PBE+U run on Mg2VCr2O8 [Cmce] finished: mean atomic volume = 11.2 A^3/atom
WC run on gold finished: mean atomic volume = 17.4 A^3/atom; vs expt.: volume 16.88 Å³/atom (293 K, diffraction)
PBE run on MgHgZn3Se5 [R3m] finished: mean atomic volume = 25.6 A^3/atom
SCAN run on alpha-cesium tin tribromide finished: mean atomic volume = 39.6 A^3/atom
SevenNet-0 (machine-learned potential) run on ordered In0.5Ga0.5As0.5Sb0.5 [Pm] finished: mean atomic volume = 29.9 A^3/atom
PBE run on LiScCoH5 [P4/nmm], -1.5% biaxial strain in the (001) plane finished: mean atomic volume = 8.2 A^3/atom
PBEsol run on ordered Ba0.5Sr0.5MoO3 [P4/mmm] finished: mean atomic volume = 12.7 A^3/atom
r²SCAN run on ordered Hg3Sb1.5As0.5 [R-3m] finished: mean atomic volume = 30.4 A^3/atom
LDA run on ordered NaTa0.5Nb0.5O3 [R3] finished: mean atomic volume = 12.4 A^3/atom
PBE+D3(BJ) run on Li3Ag [Fm-3m], +0.8% biaxial strain in the (001) plane finished: mean atomic volume = 15.2 A^3/atom
MACE-MPA-0+D3(BJ) (machine-learned potential) run on RbBH8O7 [P-1] finished: mean atomic volume = 10.2 A^3/atom
PET-OMat-S (machine-learned potential) run on In6AlSb2As5 [Cm] finished: mean atomic volume = 30.4 A^3/atom
PBE run on InAuO [Cmme] finished: mean atomic volume = 21.6 A^3/atom
PET-OMAD-S (machine-learned potential) run on ordered Cd0.5Hg0.5Se [P3m1] finished: mean atomic volume = 28.5 A^3/atom
WC run on potassium trisulfide [Cmc2_1], +3% biaxial strain in the (001) plane finished: mean atomic volume = 27.3 A^3/atom; vs expt.: unstrained K2S3 (Cmc21): volume 27.08 Å³/atom (diffraction)
PET-OMAD-S (machine-learned potential) run on ordered Sn0.25Ge0.75 [P-4m2] finished: mean atomic volume = 25.6 A^3/atom
MACE-MPA-0 (machine-learned potential) run on La2Bi [I4/mmm], +0.75% biaxial strain in the (001) plane finished: mean atomic volume = 34.8 A^3/atom
PBEsol run on strontium subnitride [R-3m], +0.8% uniaxial strain along [0001] finished: mean atomic volume = 28.8 A^3/atom
PBEsol run on rock-salt vanadium monoxide [Fm-3m] (remark: not the ground state; doubtful) finished: mean atomic volume = 8.8 A^3/atom; vs expt.: volume 8.74 Å³/atom (diffraction)
PET-OMAD-S (machine-learned potential) run on InB3P4 [R3m] finished: mean atomic volume = 14.4 A^3/atom
PBE+D3(BJ) run on ordered Ba0.5Sr0.5F2 [P4/mmm], -1% biaxial strain in the (100) plane finished: mean atomic volume = 18.4 A^3/atom
PET-OMat-S (machine-learned potential) run on MgHg3Ge2Se8 [C2], +1.6% biaxial strain in the (001) plane finished: mean atomic volume = 28.7 A^3/atom
LDA run on Sn3C3Si2 [P3m1] finished: mean atomic volume = 15.9 A^3/atom
PET-OMat-S+D3(BJ) (machine-learned potential) run on ordered MoSe1.5Te0.5 [P3m1], -0.75% biaxial strain in the (0001) plane finished: mean atomic volume = 20.6 A^3/atom